DFT results

rhombohedral antimony, -2.25% uniaxial strain along [1-100] / GGA-PBE (remark: doubtful) / DOS within ~0.2 eV of EF 0.088 states/eV per atom
hafnium nitride [Fm-3m], on the lattice of InN / GGA-PBE / DOS within ~0.2 eV of EF 0.353 states/eV per atom / mean magnitude of the group velocity on the Fermi surface 9.660 10⁵ m/s / Voigt–Reuss–Hill shear modulus 110.6 GPa / E_Hill 272.1 GPa / c11 346.9 GPa / c12 78.98 GPa [experiment: unstrained HfN (Fm-3m): C11 = 679 GPa (295 K, neutron scattering); unstrained HfN (cubic, Fm-3m): shear modulus = 202 GPa; unstrained HfN (fcc, Fm-3m): Young's modulus = 530 GPa; unstrained HfN (rock salt, Fm-3m): C12 = 119 GPa]
PbCuPF [P4/mmm], on the lattice of SnCuPF / SCAN / DOS within ~0.2 eV of EF 0.152 states/eV per atom / mean magnitude of the group velocity on the Fermi surface 12.59 10⁵ m/s
B2 ScAl [Pm-3m] / GGA-PBE / DOS within ~0.2 eV of EF 0.414 states/eV per atom / mean magnitude of the group velocity on the Fermi surface 4.626 10⁵ m/s / Voigt–Reuss–Hill shear modulus 41.20 GPa / E_Hill 104.6 GPa / c11 90.81 GPa / c12 68.26 GPa
Be5Sc [P6/mmm] / GGA-PBE / DOS within ~0.2 eV of EF 0.283 states/eV per atom
Sr3Zr3In2N2 [P-4m2] / GGA-PBEsol / DOS within ~0.2 eV of EF 0.566 states/eV per atom
RuPb2TaO6 [Fm-3m] / GGA-PBE / DOS within ~0.2 eV of EF 0.333 states/eV per atom / spin polarisation in the vicinity of the Fermi level -81.52 % / maximum local spin moment 0.759 μ_B
RuRh [P-6m2] / GGA-PBE / DOS within ~0.2 eV of EF 1.168 states/eV per atom / mean magnitude of the group velocity on the Fermi surface 4.454 10⁵ m/s / energy relative to the CuPt-type phase -23.28 meV per atom
B2 ZnAu [Pm-3m] / GGA-PBEsol / DOS within ~0.2 eV of EF 0.233 states/eV per atom / mean magnitude of the group velocity on the Fermi surface 15.23 10⁵ m/s
MoCu [R-3m] / r2SCAN+rVV10 / DOS within ~0.2 eV of EF 0.685 states/eV per atom / mean magnitude of the group velocity on the Fermi surface 6.100 10⁵ m/s
Ti4MoCN4 [R3m] / AM05 / DOS within ~0.2 eV of EF 0.422 states/eV per atom
RuNi2Ga [Fm-3m] / LAK / DOS within ~0.2 eV of EF 0.669 states/eV per atom / mean magnitude of the group velocity on the Fermi surface 4.230 10⁵ m/s / spin polarisation in the vicinity of the Fermi level -44.07 % / maximum local spin moment 1.794 μ_B
CoCu [Cm] / PW91 / DOS within ~0.2 eV of EF 0.947 states/eV per atom / spin polarisation in the vicinity of the Fermi level -63.53 % / maximum local spin moment 1.567 μ_B
MgCNi3 [Pm-3m], -1.6% uniaxial strain along [001] / LAK / DOS within ~0.2 eV of EF 0.867 states/eV per atom
Ge3Sn [Cmmm] / GGA-PBE / DOS within ~0.2 eV of EF 0.436 states/eV per atom
zinc tin nitride [P-6m2] / vdW-DF-cx / DOS within ~0.2 eV of EF 0.259 states/eV per atom / mean magnitude of the group velocity on the Fermi surface 2.863 10⁵ m/s
PdNi3Ge4 [Pm], -0.8% biaxial strain in the (010) plane / optB86b-vdW / DOS within ~0.2 eV of EF 0.285 states/eV per atom
Rh2NiCu [Cm], +0.75% uniaxial strain along [100] / GGA-PBE / DOS within ~0.2 eV of EF 1.471 states/eV per atom / mean magnitude of the group velocity on the Fermi surface 2.061 10⁵ m/s
Mo2CB [R-3m] / LDA+SOC / DOS within ~0.2 eV of EF 0.382 states/eV per atom / mean magnitude of the group velocity on the Fermi surface 3.992 10⁵ m/s
HfWO4 [Cmmm], -1% uniaxial strain along [001] / GGA-PBE / DOS within ~0.2 eV of EF 0.723 states/eV per atom / total energy per atom referenced to zero strain 0.600 meV per atom / uniaxial tensile stress (negative in compression) -1.874 GPa
B2 TiFe / PW91 (remark: doubtful) / DOS within ~0.2 eV of EF 0.289 states/eV per atom / mean magnitude of the group velocity on the Fermi surface 4.195 10⁵ m/s
FeCo2 [R3m], -1.5% biaxial strain in the (10-10) plane / vdW-DF2 / DOS within ~0.2 eV of EF 0.948 states/eV per atom / spin polarisation in the vicinity of the Fermi level -37.05 % / maximum local spin moment 2.657 μ_B
TaVC2 [P4/mmm], on the lattice of TaNbC2 / WC / DOS within ~0.2 eV of EF 0.568 states/eV per atom / mean magnitude of the group velocity on the Fermi surface 4.737 10⁵ m/s
NbMoN2 [P63/mmc] / GGA-PBE / DOS within ~0.2 eV of EF 0.353 states/eV per atom